Calculated properties

With PBEsol, we obtain for Sr2SSe (space group R-3m) an average volume per atom of 28.2 Å³/atom. With PBEsol, we obtain for MgCd2S2Te (space group P3m1, no. 156) an average volume per atom of 27.1 Å³/atom. With rVV10, we obtain for BSF (space group P21/m, no. 11) an average volume per atom of 14.9 Å³/atom. Calculations on pyrochlore Ca2Ta2O7 (ε_[111] = -4.5%, uniaxial) with vdW-DF-cx yield an average volume per atom of 12.6 Å³/atom. Experiment gives unstrained Ca2Ta2O7 (Fd-3m) a volume of 12.67 Å³/atom (diffraction). With r2SCAN+D3(BJ), we obtain for HfTiZr2S6Se2 (space group Cm, no. 8) an average volume per atom of 22.5 Å³/atom. With PET-OMat-S (machine-learned potential), we obtain for HfZrSi4C6 (space group Cm, no. 8) an average volume per atom of 12.2 Å³/atom. With r2SCAN, we obtain for HfSi2C3 (space group Pmm2) an average volume per atom of 12.1 Å³/atom. Calculations on InAl3P4 (space group Amm2, no. 38) (external pressure of 1.5 GPa) with PET-MAD-S 1.6+D3(BJ) (machine-learned potential) yield an average volume per atom of 21.0 Å³/atom. Calculations on SrInSnH (space group P3m1, no. 156) with mBEEF yield an average volume per atom of 25.2 Å³/atom. With PET-OMAD-S (machine-learned potential), we obtain for Mg3ZnSeTe3 (space group Cm, no. 8) (biaxially strained by +0.75% in the (100) plane) an average volume per atom of 30.4 Å³/atom. Calculations on Fe3CoMn2 (space group P4/mmm, no. 123) (external pressure of 2.5 GPa) with MEAM (force field) yield an average volume per atom of 11.7 Å³/atom. With r2SCAN+rVV10, we obtain for LaPt2Si2 (space group I4/mmm, no. 139) an average volume per atom of 18.2 Å³/atom. Calculations on D022-MgAl3 (space group I4/mmm) with PET-OMat-S (machine-learned potential) yield an average volume per atom of 17.8 Å³/atom. With PBEsol, we obtain for half-Heusler NbIrSn (biaxially strained by +0.8% in the (001) plane) an average volume per atom of 19.7 Å³/atom. Calculations on In3NPAs (space group Cm, no. 8) with BEEF-vdW yield an average volume per atom of 23.8 Å³/atom. With optB86b-vdW, we obtain for Zr2RuIn (space group P4/mmm, no. 123) an average volume per atom of 19.7 Å³/atom.